Computed values

Q: What does DFT (r2SCAN) give for Ni₁₂Ti₃Sb (P4/mmm)?
A: The dNN(Ni–Ni) is 2.51 angstrom, the Ti–Ni nearest-neighbor distance is 2.51 angstrom and the Ni–Sb nearest-neighbor distance is 2.55 angstrom.

Q: What does DFT (r2SCAN) give for Au₁₁PtBa (C2/m)?
A: The ωp is 4.55 eV, the Fermi-surface rms average of vF is 7.53 ×10⁵ m/s, the resistivity–mean free path product (ρλ) is 19.2 ×10⁻¹⁶ Ω m², the lowest plasma frequency ωp is 3.54 eV, the Drude plasma energy (maximum over directions) is 5.01 eV and the electrical resistivity times electron mean free path (ρ·λ) for transport along the best axis is 16.4 ×10⁻¹⁶ Ω m².

Task: estimate the r²SCAN+U result for PuBiSrO₆ (P-31c).
Answer: Pu–O nearest-neighbor distance 2.01 angstrom, Bi–O nearest-neighbor distance 2.34 angstrom and Sr–O nearest-neighbor distance 2.56 angstrom

Q: What does DFT (r2SCAN) give for Cu₃SbF₁₂ (Im-3m)?
A: The Cu 3d PDOS at EF (states/eV/Cu atom) is 1.47, the Sb 5s PDOS at EF (states/eV/Sb atom) is 0.004, the Sb 5p PDOS at EF (states/eV/Sb atom) is 0.034 and the F 2p PDOS at EF (states/eV/F atom) is 0.10.

Q: What does DFT (r2SCAN) give for PdRh₂V (P4/mmm)?
A: The G-modulus is 128 GPa, the Young's modulus (Y) is 325 GPa, the Poisson ratio is 0.27, the D_calc is 11 g cm⁻³, the K is 238 GPa and the AU is 0.40.

Q: What does r²SCAN+rVV10 give for C₈H₂₀Cl₄CuN₂O₄ (P2₁/c)?
A: The in-plane me* is 2.8 m_0, the electron density-of-states effective mass is 7.9 m_0, the effective density of states for electrons at room temperature is 5.6e+20 cm^-3, the splitting between the lowest CB and the next like-spin CB is 0.00 eV, the spin splitting between the conduction band edges is 2.51 eV and the effective mass of holes is 2.7 m_0.

Task: estimate the DFT (r2SCAN) result for PdCuBi₂O₆ (P2₁/c).
Answer: energy above the hull (EAH) 60 meV/atom, cohesion energy 3.88 eV/atom, D_calc 8.97 g cm⁻³ and heat of formation with spin-orbit effects included -0.828 eV/atom

Task: estimate the r²SCAN shifted to the HSE06 gap result for LiBr·H₂O (Cmcm).
Answer: a-axis refractive index at 589 nm 1.73, index of refraction for b-polarized light (589 nm) 1.70 and c-axis refractive index at 589 nm 1.71

Q: What does r²SCAN+rVV10 give for ordered WTe₀.₅Se₁.₅ (Pm)?
A: The reflection dip wavelength λ_dip is 570 nm and the R_min at the reflectivity dip is 32 %.

Task: estimate the DFT (r2SCAN) result for GaTi₄MgN₂ (P-6m2).
Answer: ⟨q_Bader⟩(Ti) 0.92 e, ⟨q_Bader⟩(Ga) -1.00 e and ⟨q_Bader⟩(N) -1.94 e

Q: What does DFT (r2SCAN) give for raspite (WPbO₄) (P2₁/c)?
A: The incompressibility is 58 GPa.
When WPbO4 (I41/a) is measured, the bulk modulus is 66 GPa (powder, equation of state fitted to measured pressure-volume data).

Q: What does DFT (r2SCAN) give for Al₄Zn₂Ba₃ (C2/m)?
A: The ⟨V_Bader⟩(Ba) is 30.8 Å3, the ⟨V_Bader⟩(Zn) is 29.4 Å3 and the ⟨V_Bader⟩(Al) is 27.7 Å3.

Q: What does DFT (r2SCAN) give for Ga₂Au₄AgLa (R-3m)?
A: The density of electronic states at εF is 0.32 per eV per atom.

Task: estimate the DFT (r2SCAN) result for MgAu5As (P4/mmm).
Answer: Fermi-level density of states g(EF) in the presence of SOC 0.32 per eV per atom

Q: What does DFT (r2SCAN) give for CdInIO6 (P-31c)?
A: The ⟨q_Bader⟩(Cd) is 1.45 e, the ⟨q_Bader⟩(In) is 2.01 e, the ⟨q_Bader⟩(I) is 3.62 e and the ⟨q_Bader⟩(O) is -1.18 e.

Q: What does DFT (r2SCAN) give for Sn₅Ag₄Ba₂ (Immm)?
A: The computed bandgap energy is 0.00 eV.

Q: What does DFT (r2SCAN) give for PtPd₃Y₄ (Pm)?
A: The resistivity–mean free path product along the worst axis is 23.5 ×10⁻¹⁶ Ω m².

Q: What does r²SCAN+rVV10 give for ZrCu₂AgCl₈ (P-1)?
A: The ΔHf is -1.30 eV/atom.

Q: What does DFT (r2SCAN) give for Zn₃PtSr₄ (Pmm2)?
A: The C44 is 17.8 GPa, the C55 is 18.3 GPa and the C66 is 16.6 GPa.

Task: estimate the DFT (r2SCAN) result for Cu₂Rh₅Mn (I4/mmm) (remark: metallic, and in good metals electrons carry most of the heat).
Answer: K/G 2.27, longitudinal sound velocity 5.61 km s⁻¹, transverse speed of sound 2.95 km s⁻¹, vm 3.30 km s⁻¹, Debye characteristic temperature 416 K and minimum lattice thermal conductivity κ_min 1.1 W/mK

Task: estimate the DFT (r2SCAN) result for Cu₂Bi₃Sb₃O₁₄ (R-3m).
Answer: Fermi-level density of states g(EF) in the presence of SOC 0.10 per eV per atom

Task: estimate the r²SCAN+rVV10 result for recoil-free γ-ray resonance absorption by antimony-121 in chalcopyrite MgGeSb₂.
Answer: Sb isomer shift relative to InSb 0.31 mm/s, quadrupole coupling eQV_zz at the Sb site 15.49 mm/s, EFG Vzz (Sb) -35.3 ×10²¹ V/m² and antimony electric field gradient (EFG) asymmetry parameter 0.69

Q: What does DFT (r2SCAN) give for Al₄CuPd₅ (P4/mmm)?
A: The resistivity–mean free path product along the worst axis is 13.0 ×10⁻¹⁶ Ω m².

Q: What does r²SCAN+rVV10 shifted to the HSE06 gap give for C6H18F4GeP2 (P21/c)?
A: The index of refraction at 8° to the a-axis for a wavelength of 589 nm is 1.62, the n(589 nm) nearly ⊥ ab is 1.63 and the index of refraction for b-polarized light (589 nm) is 1.63.

Q: What does DFT (r2SCAN) give for Mg2MnTaN4 (P2/m)?
A: The Fermi-level density of states g(EF) in the presence of SOC is 0.16 per eV per atom and the atomization energy per atom with SOC is 5.24 eV/atom.

Task: estimate the DFT (r2SCAN) result for NiFeYP₂ (I-4m2).
Answer: net spin moment 0.37 μB/atom

Task: estimate the DFT (r2SCAN) result for CaSc2S4 (Cmcm).
Answer: number of electrons in occupied 3d states per Sc atom 1.6, number of electrons in occupied 3p states per S atom 5.0 and occupied S 3p band center relative to the valence band maximum -2.27 eV

Task: estimate the r²SCAN+U result for HfCr₂CaO₆ (R3).
Answer: band gap pressure coefficient 15.9 meV/GPa, computed V(dE_g/dV) -2.71 eV, computed direct band gap deformation potential ∂Eg,dir/∂ln V -2.74 eV, fractional change in magnetic moment per fractional change in volume 0.22 and K 171 GPa

Task: estimate the r²SCAN+rVV10 result for AlSrAs (Pnma) (remark: metallic, and in good metals electrons carry most of the heat).
Answer: K/G 1.49, longitudinal sound velocity 4.93 km s⁻¹, transverse speed of sound 2.93 km s⁻¹, vm 3.25 km s⁻¹, Debye characteristic temperature 327 K and minimum lattice thermal conductivity κ_min 0.69 W/mK

Task: estimate the DFT (r2SCAN) result for MgTi2Pt3 (P4/mmm).
Answer: CIE 1976 lightness 80, CIELAB a* (+ red, − green) 1, colour coordinate b* 8 and C* (CIELAB color) 8

Task: estimate the r²SCAN+rVV10 result for KGdSiTe4 (P21).
Answer: effective electron mass in the b direction 0.62 m_0, conduction-band effective mass along a 1.1 m_0 and effective mass of electrons along the ab-plane normal 28 m_0

Task: estimate the DFT (r2SCAN) result for SnAgHo (P6₃mc).
Answer: incompressibility 80 GPa